BaCaSi in Pnma by r²SCAN => energy separation ΔE to the next valence band 0.04 eV
Hf4SnGeN2 in P-6m2 by r²SCAN => hyperbolic bandwidth 0.00 eV, mean interband ε″ (800–2500 nm) 33
TaSe2 in C2/m by r²SCAN+rVV10 => volume 22.1 Å³ per atom [observed: TaSe2 (P63/mmc): volume 21.67 Å³/atom (diffraction)]
ordered Na0.75Li0.25AgCl2 in R-3m by r²SCAN => DOS effective mass m_d* of the conduction band 0.39 m_0, CB effective density of states at 300 K 6e+18 cm⁻³, energy separation to the next conduction band 1.39 eV, effective hole mass 2.8 m_0, hole density-of-states effective mass 6.9 m_0, 300 K effective density of valence-band states N_V 4.6e+20 cm⁻³
Ba4SnAs4 in P4_2/nmc by r²SCAN+rVV10 => barium 5p occupation number per atom 6.0, occupied Ba 5p band centre relative to the VBM -13.20 eV, tin 5s occupation number per atom 1.3, occupied Sn 5s band centre relative to the VBM -7.90 eV, tin 5p occupation number per atom 2.5, arsenic 4s occupation number per atom 1.7
Rb2PuO2Cl4 in C2/m by r²SCAN+U => μ_Pu 1.63 μ_B, μ_O -0.11 μ_B
Zr5CN4 in I4/m by r²SCAN (remark: metallic, and in good metals electrons carry most of the heat) => Pugh ratio (K/G) 1.55, longitudinal speed of sound 8.19 km/s, transverse elastic wave velocity v_t 4.83 km/s, Debye-averaged speed of sound 5.35 km/s, Debye temp. 691 K, lower limit of lattice thermal conductivity 1.9 W/mK
ScVRu in Cmcm by r²SCAN => scandium 3d occupation number per atom 1.9, centroid of the occupied Sc 3d PDOS (E_F = 0) -2.03 eV, vanadium 3d occupation number per atom 3.9, centroid of the occupied V 3d PDOS (E_F = 0) -1.64 eV, ruthenium 4d occupation number per atom 7.5, centroid of the occupied Ru 4d PDOS (E_F = 0) -2.47 eV